Experimentally, unstrained MoFe2B4 (Immm) has a volume of 8.47 Å³/atom (diffraction). MoFe2B4 (Immm) (+1.5% uniaxial strain along [001]) was studied in MACE-MPA-0 (machine-learned potential), where its V/N equals 8.3 A^3/atom. Within PET-MAD-S 1.6 (machine-learned potential), Sn3SeTe2 (P-3m1) is found to have a V/N of 30.8 A^3/atom.